Calculated properties

r2SCAN predicts that ThMn2Ge2 [I4/mmm] has an E_form of -0.60 eV per atom.

r2SCAN gives ScPd2In2 [P-3m1] a net magnetization of 0.00 Bohr magnetons per atom.

r2SCAN gives ordered In0.5Ga0.5AlO3 [C2/c, No. 15] a lattice thermal conductivity along the most conductive direction at 300 K (BTE, r2SCAN) of 7.71 W/m-K.

r²SCAN+rVV10 predicts that As2 Ba1 O8 Zr1 [C2/m, No. 12] has an E_form of -2.43 eV per atom.

r2SCAN gives Al1 B1 S4 Zn1 [I-4, No. 82] a lattice thermal conductivity κa at 300 K from r2SCAN BTE calculations of 13.32 W/m-K, a lattice thermal cond. κ_latt ∥ b (T = 300 K, r2SCAN, Boltzmann eq.) of 13.32 W/m-K, a lattice thermal conductivity along the c axis at 300 K (BTE, r2SCAN) of 16.46 W/m-K, a r2SCAN BTE mean free path Λ50 at 50% thermal conductivity accumulation at 300 K of 200.8 nm, an average LTC at 300 K excluding isotope scattering, from r2SCAN Boltzmann transport calculations of 14.72 W/m-K and a four-phonon contribution to the total scattering rate of heat-carrying phonons at 300 K (BTE, r2SCAN) of 4.9 %.

r2SCAN predicts that Ir1 Mn3(10-10) [P6_3/mmc, No. 194] has a surface energy of 1.75 J/m^2.

r2SCAN gives La3 O6 Zn1 [Cmc2_1, No. 36] a volumetric mass density of 6.02 g cm⁻³, an energy above the lowest-energy combination of other phases of 89 meV atom⁻¹, a cohesive energy of 6.05 eV per atom and a density of states at the Fermi level of 0.25 per eV per atom.

HSE06 gives ordered Mg0.8Cd0.2Se [P3m1, No. 156] (temperature: 300) a highest principal lattice thermal conductivity at 300 K from the Peierls–Boltzmann equation with the HSE06 hybrid functional of 11.12 W/m-K, a mean phonon thermal conductivity κph at 300 K for isotopically pure material (Boltzmann transport, HSE06) of 9.51 W/m-K, a relative weight of the four-phonon channel in the scattering of phonons that carry heat, from HSE06-based Boltzmann transport at 300 K of 15.3 %, a κ-weighted median phonon MFP (HSE06, BTE, 300 K) of 59.4 nm, a 300 K lattice thermal conductivity (LTC) along a from the Peierls–Boltzmann equation using HSE06 of 11.12 W/m-K and a HSE06 phonon thermal conductivity in the b direction at 300 K from Boltzmann transport theory of 11.12 W/m-K.

an optimally tuned hybrid (PBE-based) predicts that wurtzite BeO has a min. direct gap minus Eg (optimally tuned hybrid DFT) of 0.00 eV, a tuned SR EXX fraction of 36.6 % and a Wannier spread Ω of the orbital used for tuning of 0.81 Å².

r²SCAN+U gives In1 Mn1 O6 Te1 [Pc, No. 7] a modulus of rigidity of 74 GPa and a Young's modulus (Y) of 196 GPa.

r2SCAN gives ordered GeTe0.5Se0.5(10-17) [R-3m, No. 166] (remark: perhaps lowered by a distortion) a surface energy of 0.18 J/m^2.

r²SCAN+rVV10 gives Ga3 Se1 [R-3m, No. 166] an average interband ε2 from 800 to 2500 nm of 40.3, a mean absorption cross section per unit volume of a small sphere in water at wavelengths from 700 to 1350 nm of 3.3 μm² per μm³ and a mean absorption cross section per unit volume of a small sphere in water at wavelengths from 400 to 700 nm of 9.6 μm² per μm³.

r2SCAN gives Cu3 Fe1 Na4 O8 [R-3m, No. 166] a compression modulus of 127 GPa.

r2SCAN gives Ge1 Sc2 Te1 [R-3m, No. 166] (remark: without scattering by electrons; metallic, and in good metals electrons carry most of the heat; the lattice part leaves out scattering by electrons, so may be too high) a PBEsol Wiedemann-Franz electronic thermal conductivity κel at 300 K of 37.00 W/m-K, a lattice thermal conductivity κa at 300 K from r2SCAN BTE calculations of 9.09 W/m-K, a lattice thermal cond. κ_latt ∥ b (T = 300 K, r2SCAN, Boltzmann eq.) of 9.09 W/m-K, a lattice thermal conductivity along the c axis at 300 K (BTE, r2SCAN) of 8.98 W/m-K, an average LTC at 300 K excluding isotope scattering, from r2SCAN Boltzmann transport calculations of 9.48 W/m-K and a lattice thermal conductivity along the most conductive direction at 300 K (BTE, r2SCAN) of 9.09 W/m-K.

r²SCAN+U gives Mn2 S4 Tl1 [P2/m, No. 10] a maximum local magnetic moment of 3.81 μB, a magnetization of 0.50 T, an absolute spin polarisation at the Fermi level of 100 % and a magnetic energy difference ΔE = E_other − EFM (lowest-energy other order) of 33 meV per magnetic atom.

r2SCAN predicts that Ca4 Mg1 Sn3 [I4/mcm, No. 140] has an average interband ε2 from 800 to 2500 nm of 8.2, a mean absorption cross section per unit volume of a small sphere in water at wavelengths from 700 to 1350 nm of 5.8 μm² per μm³ and a mean absorption cross section per unit volume of a small sphere in water at wavelengths from 400 to 700 nm of 13.6 μm² per μm³.

r²SCAN with independent particles and G0W0's gap predicts that ordered Ga0.75Al0.25N [Pm, No. 6] has a V-number of 34.4, a polarization anisotropy of the absorption onset of 0.07 eV, an IPA optical dielectric constant of 4.52, a maximum theoretical power conversion efficiency (PCE) of a solar absorber layer 500 nm thick of 0.0 % and an optical absorption coefficient α at 589 nm of 0.00 per μm.

r²SCANh predicts that calcite LuBO3 [R-3c, No. 167] has a high-frequency dielectric constant of 3.15, a lowest optical phonon frequency at Γ of 106 cm^-1 and an ω_max(Γ) with LO–TO splitting of 1396 cm^-1.

r²SCAN+rVV10 gives ordered Mg0.25Zn0.75O [Cm, No. 8] a lattice thermal conductivity along the most conductive direction at 300 K (BTE, r2SCAN) of 31.41 W/m-K.

r²SCAN+rVV10 predicts that Ag1 Se2 Sn1 [R-3m, No. 166] has a plasma energy along the a direction of 5.06 eV, a Drude plasma frequency for E ∥ b of 5.06 eV, a ħω_p,c of 4.57 eV and a max. eigenvalue of the ωp tensor of 5.06 eV.

G₀W₀@r²SCAN gives Au4 Na1 Sr2 [R-3m, No. 166] a G0W0 electron lifetime at 2 eV of 4.1 fs, an inelastic mean free path (IMFP) of 2 eV electrons from G₀W₀ of 1.98 nm, an inelastic mean free path (IMFP) of 5 eV electrons from G₀W₀ of 0.7 nm, a hot-hole lifetime at 2 eV (G0W0) of 6.9 fs and an inelastic mean free path (IMFP) of 2 eV holes from G₀W₀ of 3.6 nm.

Boltzmann equation in PET-OMat, on a structure that the potential relaxed and DFT didn't, with Li's mass set to 63.5 gives Li1 Mn1 O4 V1 [Cmcm, No. 63] (temperature: 300, grain: 50, mass of: Li, mass: 63.5) a coherence fraction κC/κL at 300 K (MLIP, BTE, one element's mass changed) of 14.74 %, a 4ph share of the total scattering rate of heat-carrying phonons at 300 K (phonon BTE with an ML potential, mass substitution on one element) of 14.0 %, a phonon mean free path at 50% cumulative lattice thermal conductivity at 300 K (BTE, machine-learning potential, one element's mass changed) of 13.4 nm, an a-axis lattice thermal conductivity at 300 K (BTE, machine-learned potential, atomic mass of one element modified) of 2.05 W/m-K, a lattice thermal conductivity along the b axis at 300 K from the Boltzmann transport equation using a machine-learning potential with the atomic mass of one element changed of 2.95 W/m-K and a MLIP-based κph parallel to c at 300 K from the Peierls–Boltzmann equation, with one element assigned a different atomic mass of 3.23 W/m-K.

r2SCAN predicts that Ca4Rh3 [C2/c] has a modulus of rigidity of 21 GPa and a Young's modulus (Y) of 56 GPa.

HSE06 gives In1 O3 Y1 [Pnma, No. 62] an atomic volume of 12.9 A^3/atom. When In1 O3 Y1 (P63cm) is measured, the volume is 13.86 Å³/atom (diffraction).

r²SCAN with independent particles and HSE06's gap, where absorption reaches 1 per μm gives O2 Pr2 Te1 [I4/mmm, No. 139] (gap: HSE06, wavelength: 589, thickness: 500) (remark: by direct transitions alone, 0.62 eV above the indirect gap) a photon energy at α = 1 × 10⁴ cm⁻¹ of 2.97 eV.

r2SCAN predicts that O1 Sc3 Zr1 [P4/mmm, No. 123] has a volumetric mass density of 4.26 g cm⁻³, an energy above the lowest-energy combination of other phases of 110 meV atom⁻¹, a cohesive energy of 5.30 eV per atom and a density of states at the Fermi level of 1.02 per eV per atom.

PBEsol, with HSE06's band energies gives ordered Mg0.5Cd0.5Se [P-4m2, No. 115] an electron mobility weighted by the density-of-states effective mass to the power 3/2 of 27 cm²/Vs and a c-axis electron mobility (tetragonal, trigonal or hexagonal) of 360 cm²/Vs.

r2SCAN gives C1 Ga1 Mo1 Nb1 [P6_3mc, No. 186] a volumetric mass density of 8.12 g cm⁻³, an energy above the lowest-energy combination of other phases of 52 meV atom⁻¹, a cohesive energy of 6.00 eV per atom and a density of states at the Fermi level of 0.53 per eV per atom.

r²SCAN+U gives Y5W2O12 [C2/m] (remark: the magnetic order is undecided) a maximum local magnetic moment of 0.18 μB, a magnetization of 0.05 T and a magnetic energy difference ΔE = E_other − EFM (lowest-energy other order) of 0.0 meV per magnetic atom.

r²SCAN+rVV10 predicts that ordered Mg0.5Cd0.5Te0.5S0.5 [R3m, No. 160] has a compression modulus of 47 GPa.

r2SCAN predicts that Ir3 Ti4 [P-1, No. 2] has an E_form of -0.86 eV per atom.

r²SCAN+DMFT at 600 K with a fixed double counting, paramagnetic, with an assumed rate for phonons predicts that Cu1 Ga1 Mn1 [P6_3/mmc, No. 194] has an electrical resistivity at 600 K from dynamical mean-field theory of 190 μΩ·cm and a S(600 K) from paramagnetic DMFT of 9 μV K⁻¹.